Computed values

At the r2SCAN+D3(BJ) level, a 2D sheet of orthorhombic AsAuTe [Pca2₁] (1 layer thick) shows an E_f of 0.05 eV atom⁻¹.
At the DFT-LDA level, the point defect Ta_{Nb} (site 1 of 2) in orthorhombic IrNb [Pmma] (substitution level 1/12) (remark: doubtful: it includes the strain energy of another functional's geometry) shows a substitutional energy of -0.12 eV.
At the HISS level, a thin film exposing the (100) face of CaGa₂Ni₂ (~8 Å thick) shows a near-Fermi-level density of states (DOS, window half-width ≈ 0.2 eV) of 0.427 states/eV per atom.
At the r2SCAN meta-GGA level, the point defect O_{F} (3-fold site) in tetragonal CaF₈LiU [I-4] (with 6.25% oxygen) shows a total spin moment per cell of 1 μB and a max. atomic spin moment ms of 1.008 μB.
According to r2SCAN+SOC, a rhombohedral In₂SSc₂(11-20) slab [R-3m] (t_film = 8.7 Å) has a surface energy per unit area of 0.91 J/m^2.
At the HSE06 hybrid DFT level, tetragonal BaIn₄P₄Sr₃ [I4mm] shows an E_f of -0.77 eV atom⁻¹.
According to r2SCAN meta-GGA, the point defect V_{Zr}⁰ in rhombohedral N₂Zr₃ [R-3c] (30-atom supercell, N-rich conditions) has a ΔEf of 1.41 eV.
According to DFT-LDA, a tetragonal AsCr₂(100) slab [P4/nmm] (t_film = 5.2 Å) (remark: doubtful: it includes the strain energy of another functional's geometry) has a surface energy per unit area of 2.46 J/m^2.
According to WC, the point defect Cl_{I} (site 1 of 2) in a sheet of ZrI₂ (zirconium diiodide) (substitution level 1/24) (remark: doubtful) has an IP of 3.87 eV.
At the HSE06 hybrid DFT level, a neutral Ge interstitial in SrMgIrGe2 [I-4m2] (25-atom cell) shows a near-Fermi-level density of states (DOS, window half-width ≈ 0.4 eV) of 0.357 states/eV per atom.
According to DFT (PBEsol), Zr substituting for In in Ni3In [P63/mmc] (1 in 6) has a substitutional energy of -1.42 eV.
At the r2SCAN meta-GGA level, the point defect Fe_{Ge} in A15 niobium-germanium [Pm-3n] (substitution level 1/8) shows a substitutional energy of 1.79 eV.
According to HSE06 hybrid DFT, the point defect V_{Sr}⁰ in trigonal MgPt₂Si₂Sr [P-3m1] (vs. pure elements, 54 atoms/cell) (remark: doubtful: it includes the strain energy of another functional's geometry) has a ΔEf of 3.82 eV.
According to rev-vdW-DF2, monoclinic In₂Te₅ (diindium pentatelluride) [C2/m] has an atomic volume of 34.3 Å3/atom. When In2Te5 (C2/c) is measured, the volume is 35.19 Å³/atom (diffraction).
According to r2SCAN+rVV10, the point defect V_{Ni}⁰ (next to 8 Ni, 2 Ru and 2 Zn) in tetragonal Ni₆RuZn [P4/mmm] (vs. pure elements, 32 atoms/cell) (remark: doubtful: it includes the strain energy of another functional's geometry) has a ΔEf of 0.06 eV.
At the DFT (PBEsol) level, In3GaSb4 [C2] shows a near-Fermi-level density of states (DOS, window half-width ≈ 0.4 eV) of 0.423 states/eV per atom.
At the r2SCAN+D3(BJ)-ATM level, Te substituting for Sc in scheelite-type ScVO4 [I41/a] (1 in 10) shows a substitutional energy of 9.16 eV.
According to PET-OMat-S (machine-learned potential), the point defect V_{Se}⁰ (next to 2 Mg, 3 Na and 1 Zr) in monoclinic MgNa₂Se₄Zr [P2/m] (vs. pure elements, 32 atoms/cell) has a ΔEf of 2.55 eV.
At the rev-vdW-DF2 level, the point defect Ta_{Ca} in hexagonal CaGa₃Pd₂ [P6/mmm] (substitution level 1/6) shows a near-Fermi-level density of states (DOS, window half-width ≈ 0.4 eV) of 0.402 states/eV per atom.
At the DFT (PBEsol) level, trigonal Ca₂O₆PdPt [P312] (remark: doubtful) shows a mh* (harmonic average over directions) of 2.705 m₀.
According to rev-vdW-DF2, a sheet of H2CoO2 [P-3m1] (3 layers) has a magnetic moment per atom of 0.60 Bohr magnetons per atom.
At the DFT (PBEsol) level, tetragonal Al₂Co₂RhRuTa₂ [P-4m2] shows a magnetic moment per atom of 0.27 Bohr magnetons per atom.
According to PET-OMAD-S (machine-learned potential), tetragonal Sc₄Zr₅ [I4/mmm] has a bulk modulus B0 of 65 GPa.
According to MACE-MPA-0 (machine-learned potential), a tetragonal PdSi₂Ti₂(100) slab [P4/mbm] (t_film = 6.2 Å) has a surface energy per unit area of 1.98 J/m^2.